crystal & space group & functional & cell volume per atom [Å3/atom] & experiment \\
\hline
CuSiZr & #129 & r2SCAN & 15.6 & - \\
Ga$_4$PdRh$_3$ & #47 & r2SCAN & 13.8 & - \\
Cl$_6$KReTl & #163 & r2SCAN+rVV10 & 29.9 & - \\
BiCl$_6$InSn & #163 & r2SCAN+rVV10 & 32.5 & - \\
AgCu$_3$F$_7$ & #12 & r2SCAN+U & 12.3 & - \\
Al$_3$CoIrNiZr$_3$ & #174 & r2SCAN & 16.3 & - \\
Cu5Si & P-62m & r2SCAN & 11.5 & - \\
PbTl$_8$ & #139 & r2SCAN & 30.3 & - \\
HgMgSe$_2$ & #160 & r2SCAN+rVV10 & 27.5 & - \\
As$_3$Ga$_5$Se$_3$ & #25 & r2SCAN+rVV10 & 23.6 & - \\
AsGeHf$_2$ & #166 & r2SCAN & 19.8 & - \\
Au$_2$F$_8$Li & #12 & r2SCAN+rVV10 & 12.6 & - \\
BaBiP$_2$Pd$_4$ & #123 & r2SCAN & 21.4 & - \\
H$_6$KMg$_2$Rb & #123 & r2SCAN & 13.2 & - \\
CGe$_2$Ta$_4$ & #55 & r2SCAN & 15.6 & - \\
BaCr$_2$F$_9$Na & #14 & r2SCAN+U & 13.1 & volume = 13.15 Å³/atom (diffraction) \\
Cu$_2$MnO$_{24}$P$_6$V$_3$ & #1 & r2SCAN+U & 11.9 & - \\
Ba2BiMgSe5 & Cmc21 & r2SCAN+rVV10 & 29.6 & - \\
AcITe & #59 & r2SCAN+rVV10 & 46.1 & - \\
Pb2YUO8 & Cmmm & r2SCAN & 15.0 & - \\
Y4RhSeS2 & P2/m & r2SCAN & 22.7 & - \\
NbO$_4$V & #20 & r2SCAN+U & 12.2 & - \\
Ba$_2$GaPd$_4$Sb$_3$ & #115 & r2SCAN & 23.7 & - \\
B$_{18}$CSi$_4$Y & #12 & r2SCAN & 9.7 & - \\
BrSeZn & #10 & r2SCAN+rVV10 & 26.1 & - \\
Ba12Au5O2 & C2/m & r2SCAN & 40.7 & - \\
GaPt$_3$Sr$_4$ & #25 & r2SCAN & 27.7 & - \\
C$_2$Ti$_3$ & #12 & r2SCAN & 12.1 & - \\
Na3Np3ZrS8 & R-3m & r2SCAN & 24.8 & - \\
Al$_2$Cu$_2$PdRhTi$_2$ & #115 & r2SCAN & 14.0 & - \\
Ru$_2$Ta & #65 & r2SCAN & 14.9 & - \\
CeN$_4$Pu$_2$Th & #10 & r2SCAN & 16.1 & - \\